Calculated properties

compound & space group & case & functional & result & experiment \\
\hline
Cd$_{4}$Zn$_{2}$S$_{3}$Se$_{3}$ & P3m1 & - & GGA-PBE & cell parameter a 4.168 Å; length of lattice vector c 20.63 Å; density 4.888 g/cm³; avg. NN distance r$_{NN}$ 2.524 Å; minimum first-shell distance around S 2.356 Å; maximum first-shell S–neighbour separation r$_{max}$ 2.571 Å & - \\
TiFe$_{6}$Ge$_{6}$ & P6/mmm & - & GGA-PBE & cell parameter a 5.023 Å; length of lattice vector c 8.055 Å & a = 4.998, c = 7.987 Å (2 K, powder neutron diffraction) \\
MoCo$_{2}$Si$_{6}$ & P-3m1 & P = 5 GPa & GGA-PBE & cell parameter a 3.637 Å; length of lattice vector c 10.66 Å; density 5.198 g/cm³; avg. NN distance r$_{NN}$ 2.297 Å; average of the 8 shortest interatomic distances from the Mo site 2.622 Å & - \\
Ni$_{2}$AlFe & P4/mmm & +3% [001] uniaxial strain & GGA-PBE & cell parameter a 2.642 Å; length of lattice vector c 6.774 Å; density 7.033 g/cm³; avg. NN distance r$_{NN}$ 2.512 Å; minimum first-shell distance around Fe 2.540 Å; maximum first-shell Fe–neighbour separation r$_{max}$ 2.642 Å & - \\
Hf$_{3}$W$_{3}$C$_{5}$ & Cm & under biaxial strain of +1.5% in the (001) plane & r2SCAN meta-GGA & cell parameter a 5.557 Å; unit cell dimension b 9.609 Å; length of lattice vector c 5.459 Å; density 13.91 g/cm³; avg. NN distance r$_{NN}$ 2.127 Å; minimum first-shell distance around W 2.061 Å & - \\
VCo$_{2}$NiSi$_{8}$ & P4/mmm & P = 4 GPa & GGA-PBEsol & cell parameter a 5.188 Å; length of lattice vector c 5.838 Å; density 4.779 g/cm³; avg. NN distance r$_{NN}$ 2.301 Å; average of the 8 shortest interatomic distances from the V site 2.418 Å & - \\
orthorhombic strontium hafnate & Pnma & under biaxial strain of +2.4% in the (001) plane & GGA-PBEsol & cell parameter a 5.918 Å; unit cell dimension b 8.322 Å; length of lattice vector c 5.630 Å; density 7.524 g/cm³; avg. NN distance r$_{NN}$ 2.178 Å; minimum first-shell distance around O 2.082 Å & SrHfO3 (perovskite, Pnma): a = 4.069 Å (pseudocubic cell, on the paper's own axes); unstrained SrHfO3 (orthorhombic perovskite, Pnma): density = 7.6 g/cm³ \\
Cd$_{6}$S$_{2}$Se$_{3}$Te & P31m & - & GGA-PBEsol & cell parameter a 7.432 Å; length of lattice vector c 7.003 Å; density 5.468 g/cm³; avg. NN distance r$_{NN}$ 2.590 Å; minimum first-shell distance around Se 2.635 Å; maximum first-shell Se–neighbour separation r$_{max}$ 2.644 Å & - \\
WMn$_{3}$Co$_{4}$P$_{4}$ & Pm & under biaxial strain of +2.25% in the (100) plane & GGA-PBE & cell parameter a 5.771 Å; unit cell dimension b 3.584 Å; length of lattice vector c 6.879 Å; density 8.267 g/cm³; avg. NN distance r$_{NN}$ 2.293 Å; minimum first-shell distance around Co 2.174 Å & - \\
Hg2AsCl & P3m1 & - & GGA-PBEsol & cell parameter a 4.104 Å; length of lattice vector c 7.164 Å; density 8.129 g/cm³; avg. NN distance r$_{NN}$ 2.678 Å & - \\
LuTiSeO$_{6}$ & P312 & P = 8 GPa & GGA-PBE & cell parameter a 5.026 Å; length of lattice vector c 4.605 Å; density 6.558 g/cm³; avg. NN distance r$_{NN}$ 1.940 Å; minimum first-shell distance around Ti 1.951 Å; maximum first-shell Ti–neighbour separation r$_{max}$ 1.951 Å & - \\
Zr$_{2}$AlC MAX phase & - & - & r2SCAN meta-GGA & cell parameter a 3.319 Å; length of lattice vector c 14.58 Å; density 5.287 g/cm³; avg. NN distance r$_{NN}$ 2.486 Å; minimum first-shell distance around Zr 2.297 Å; maximum first-shell Zr–neighbour separation r$_{max}$ 2.297 Å & a = 3.32, c = 14.56 Å, density = 5.3 g/cm³ (theoretical density from lattice parameters) \\